First-principles data

TiMo$_4$ [R$\bar{3}$m]; HLE17; density of states within about 0.2 eV of the Fermi level: 0.661 states/eV per atom
MnHg$_7$S$_8$ [P$\bar{4}$m2], dopants far apart; r²SCAN+rVV10; net spin moment of the cell: 9.926 μB; largest spin moment on one atom: 4.303 μB; interaction energy of the pair (negative for attraction): 0.006 eV
Y$_5$SnSe$_4$ [I4/m]; DFT (PBEsol); bulk modulus: 78 GPa
Mo$_3$InS$_3$ [P6$_3$/m]; DFT (PBEsol); lowest optical phonon at the zone centre (negative if imaginary): 35.71 cm⁻¹
Ta3Mn [P4/mmm], (110) surface, 8.8 Å film; hybrid DFT (HSE06); work function: 4.78 eV
Hf$_4$ZrSe$_8$Te$_2$ [Cm], sheet, number of layers: 2; r²SCAN+D3(BJ)-ATM; ionization energy: 5.17 eV
(1 0 0) Ir$_3$CuZn$_4$ surface [I4/mmm], 10.5 Å thick film; hybrid DFT (HSE06); density of states within about 0.2 eV of the Fermi level: 0.247 states/eV per atom
Cs$_2$PtI$_6$ [Fm$\bar{3}$m], neutral Pt$_\text{i}$ defect, 36-atom simulation cell; DFT (r2SCAN); largest shift of a host atom: 0.330 Å
Rb$_4$KF$_5$ [I4/m]; hybrid DFT (HSE06); calculated widest gap near the Fermi level: 7.710 eV; calculated gap between filled and empty levels: 7.710 eV
(11$\bar{2}$0) MgZn$_3$Te$_4$ surface [P3m1], 6.5 Å thick film; DFT-LDA; calculated smallest direct gap: 2.382 eV; vs experimental value: bulk MgZn3Te4 (alloy, F-43m): band gap 2.4 eV (UV-vis-NIR transmittance)
Mg$_3$YCu$_8$ [Cm], Ni$_\text{Cu}$ defect (site 1 of 4), substitution level 1/24; hybrid DFT (HSE06); density of states within about 0.4 eV of the Fermi level: 0.386 states/eV per atom
CaScCu$_2$Ge$_2$ [P$\bar{3}$m1]; MS1; energy of formation: -0.59 eV/atom